Calculations on hexagonal Ag1 Li1 Te1 (P-6m2) with PET-OMAD-S (machine-learned potential) yield a formation enthalpy of -0.3 eV atom⁻¹. Calculations on purple plague (AuAl2) (Fm-3m) (under biaxial strain of +2.4% in the (001) plane) with EAM (force field) yield a lowest optical-branch frequency at the BZ center (negative for an imaginary mode) of 166.8 1/cm. With PBEsol, we obtain for trigonal ordered Si0.4375Ge0.5625 (P3m1) (uniaxially strained by +0.8% along [0001]) (remark: without LO-TO splitting) a highest optical phonon frequency at Γ of 476 1/cm. With r²SCAN, we obtain for GaAl3AsSb3 (P3m1) a formation enthalpy of -0.3 eV atom⁻¹. With r²SCAN, we obtain for SrO4 (C2/c) a cell volume per atom of 12 Å3/atom. With HISS, we obtain for Fe2Si (P-3m1) (-0.5% biaxial strain in the (0001) plane) (remark: doubtful) a cell volume per atom of 12 Å3/atom. With r²SCAN+SOC, we obtain for tetragonal Ca1 Ge1 Te2 (P4/mmm) (remark: doubtful: it includes the strain energy of another functional's geometry) a formation enthalpy of -0.9 eV atom⁻¹. Measurements on unstrained CaSnO3 (Pnma) find an optical gap of 4.44 eV (at an unstated temperature). Calculations on orthorhombic calcium stannate (Cmcm) (uniaxially strained by -2% along [100]) with GW (G0W0 from PBEsol) yield a calculated energy gap of 4.5 eV. Calculations on tetragonal As2 Ba1 Cu2 (P4/nmm) ([001], [100] shear strain component = +3.6%) with HSE06 yield a lowest optical-branch frequency at the BZ center (negative for an imaginary mode) of 66.74 1/cm. As measured, MnP (Pnma) has a formation enthalpy of -0.5384 eV/atom (powder). With r²SCAN+rVV10, we obtain for MnP (Cmcm) a formation enthalpy of -0.1 eV atom⁻¹. With PET-OMAD-S (machine-learned potential), we obtain for orthorhombic N3 Nb1 Ta1 V1 (Amm2) a cell volume per atom of 10 Å3/atom. Calculations on ZnFeSb (P4/nmm) (on the lattice of CuFeSb) with LDA yield a total magnetic moment per atom of 0.6 μB per atom. Calculations on trigonal In3 Ni2 (P-3m1) (under biaxial strain of -1% in the (11-20) plane) with r²SCAN+rVV10 yield a calculated energy gap of 0.0 eV. Calculations on tetragonal ordered Ba0.75Ca0.25Se (P4/mmm) (uniaxial strain ∥ [110]: -4.5%, transverse dimensions constant) with r²SCAN yield a strain energy per atom of 24.20 meV/atom and a uniaxial stress (tension positive) of -5.516 GPa. With PBEsol, we obtain for orthorhombic Co1 Ti1 Zn1 (Cmcm) a formation enthalpy of -0.3 eV atom⁻¹. With SevenNet-l3i5+D3(BJ) (machine-learned potential), we obtain for InSeI (C2/m) (remark: doubtful: it relaxed to a cell whose proportions differ from the given one's by over 8%) a bulk modulus K of 18 GPa. Calculations on tetragonal Co1 Cu1 Ga2 (I-4m2) with HSE12s yield a cell volume per atom of 12 Å3/atom. With MS-PBEl, we obtain for monoclinic Br4 Cs1 Hf1 I2 Rb1 (Cm) (remark: doubtful) an electron effective mass of 1.98 m_e. With PBEsol, we obtain for cubic H6 Pd1 Rb2 (Fm-3m) a formation enthalpy of -0.3 eV atom⁻¹. With PBEsol, we obtain for tetragonal Ag2 Mn1 Pb1 S4 (I-42m) a C44 of 9.88 GPa and a maximum local spin moment of 2.809 Bohr magnetons. Calculations on ZrTi4HfN6 (P3m1) with PET-OMAD-S (machine-learned potential) yield a VRH shear modulus G of 148.5 GPa, a polycrystalline Young's modulus (Hill) of 372.8 GPa, a C11 of 435.7 GPa, a C12 of 131.8 GPa, a C13 of 187.1 GPa and a C33 of 401.4 GPa. With MACE-MPA-0 (machine-learned potential), we obtain for cubic In6 Ti1 (Fm-3m) (remark: without LO-TO splitting) a highest optical phonon frequency at Γ of 160 1/cm. Calculations on cubic Cs1 N4 Rb1 V2 (F-43m) (uniaxially strained by -1% along [110]) with PBEsol yield a lowest optical-branch frequency at the BZ center (negative for an imaginary mode) of -46.93 1/cm. With HSE06, we obtain for HfTaCSb (P63mc) a formation enthalpy of -0.7 eV atom⁻¹. With PBEsol, we obtain for monoclinic As1 Ga2 In2 P2 Sb1 (P2) (under biaxial strain of +1% in the (100) plane) (remark: without LO-TO splitting) a highest optical phonon frequency at Γ of 306 1/cm. Calculations on monoclinic Mg1 Pt1 Sc1 (P2_1/m) with rev-vdW-DF2 yield a cell volume per atom of 19 Å3/atom. With r²SCANh, we obtain for orthorhombic Al2 B3 N5 (Imm2) (under 9 GPa pressure) a calculated energy gap of 4.4 eV. Calculations on HgMg3Te4 (P-43m) with r²SCAN yield a ρ_calc of 4.758 g/cm³, a mean nearest-neighbor separation of 2.804 Å, an a-axis lattice constant of 6.492 Å and a mean bond length at the Te site for 4-fold coordination of 2.811 Å. With PBEsol, we obtain for hexagonal zinc telluride (P6_422) (uniaxially strained by -0.8% along [1-100]) a strain energy per atom of 0.493 meV/atom and a uniaxial stress (tension positive) of -0.549 GPa. Calculations on monoclinic Ba2 Mg4 S1 Se5 (C2) with rMS-RPBEl yield an electron effective mass of 0.45 m_e. Calculations on monoclinic Cs1 Ir3 Rb2 S6 (Cm) (under biaxial strain of +1% in the (001) plane) with HSE06 yield an a-axis lattice constant of 6.493 Å, a cell parameter along the b axis of 11.25 Å, a c lattice constant of 7.484 Å, a ρ_calc of 6.812 g/cm³, a mean nearest-neighbor separation of 2.619 Å and a shortest Ir nearest-neighbour distance of 2.399 Å. Calculations on monoclinic Al1 N3 Sc1 Y1 (C2/m) with HSE06 yield an a-axis lattice constant of 10.49 Å, a cell parameter along the b axis of 3.196 Å, a c lattice constant of 8.985 Å, a ρ_calc of 4.921 g/cm³, a mean nearest-neighbor separation of 2.145 Å and an interaxial angle β in the conventional cell of 114.6 °.